When FeB-type PtY is calculated with HSE, the lattice parameter along the a axis is 7.016 Å, the unit cell dimension b is 4.528 Å and the unit-cell edge length c is 5.556 Å.
When AgAlTe2 (I-42d) is calculated with r2SCANh, the calculated smallest direct gap is 2.25 eV. In experiments on it, the band gap is 2.27 eV (300 K, room-temperature measurement quoted from Tell et al.).
We ran PET-MAD (a learned potential that was trained on r2SCAN), at its own relaxed structure and not DFT's on Na2B8O13 (disodium octaborate) (P21/c) and found that its volume is 10.4 A^3/atom. In experiments on it, the volume is 10.47 Å³/atom (diffraction).
We ran r2SCAN+D4 on bcc niobium metal and found that its isotropic modulus of rigidity is 24.5 GPa, its Young's modulus of a randomly oriented polycrystal is 70.2 GPa, its aggregate Poisson's ratio is 0.434, its elastic tensor component C11 is 256 GPa, its elastic tensor component C12 is 139 GPa and its elastic tensor component C13 is 139 GPa. In experiments on Nb (Im-3m), the shear modulus is 37.5 GPa (bcc, polycrystal, 298 K, commercial purity), the Young's modulus is 103 GPa (bcc, 298 K), the Poisson's ratio is 0.38 (bcc, 293 K), the C11 is 247.4 GPa (bcc, single crystal, ultrasonic) and the C12 is 135 GPa (bcc).